First-principles data

| crystal | symmetry | case | functional | remark | result | observed |
|---|---|---|---|---|---|---|
| Cs4Au2PBi | #38 | - | PET-MAD-S 1.6 (machine-learned potential) | - | E_f -0.6 eV atom⁻¹ | - |
| AuCuGa2O4 | #187 | - | WC | doubtful: the gap is so narrow that the bands may be inverted | direction-averaged hole mass mh (harmonic mean) 0.483 m_0 | - |
| Cs5AuI4 | #139 | - | r2SCAN | without LO-TO splitting | ω_max(Γ) 75 1/cm | - |
| ordered Ba0.75Sr0.25C2 | #5 | +3.6% shear deformation between [100] and [010] | HSE06 | - | nearest-neighbor distance averaged over all atoms 1.795 angstrom; minimum first-shell distance around C 1.249 angstrom; first-shell C bond distance (max.) 1.252 angstrom | - |
| Co2Ni3Ag | P4/mmm | -0.75% biaxial strain in the (001) plane | EAM (force field) | - | E_strained − E_unstrained 0.535 meV per atom; half-trace of the in-plane stress tensor (compression negative) -0.929 GPa | - |
| antifluorite Mg2Ge | Fm-3m | - | PBEsol | - | bulk modulus B0 53 GPa | bulk modulus 54.6 GPa (single crystal, from measured single-crystal elastic constants) |
| K2HgSnSe4 | #121 | pressure: 4 GPa | r2SCAN+SOC | - | volume 26 A^3/atom | K2HgSnSe4 (I-42m) at ambient pressure: volume 28.27 Å³/atom (diffraction) |
| BaSr2CaTe4 | #10 | - | PET-MAD-S 1.6+D3(BJ) (machine-learned potential) | - | lowest ω_opt(Γ) (< 0 if imaginary) 46.24 1/cm; directionally averaged lattice thermal conductivity κL at 300 K 4.628 W/m-K; average lattice thermal conductivity of the isotopically pure crystal at 300 K 4.690 W/m-K | - |
| Mg3S2Se | #9 | - | PBE0 | - | theoretical E_gap 4.7 eV | - |
| Cs2KRbSe2 | #115 | - | HSE06 | - | electron effective mass m* 0.34 m_0 | - |
| KRbCdZn2Se4 | Cm | - | SevenNet-l3i5+D3(BJ) (machine-learned potential) | - | volume 26 A^3/atom | - |
| TiNbRu2 | #123 | +2.4% shear deformation between [100] and [001] | HSE12 | without LO-TO splitting | ω_max(Γ) 275 1/cm | - |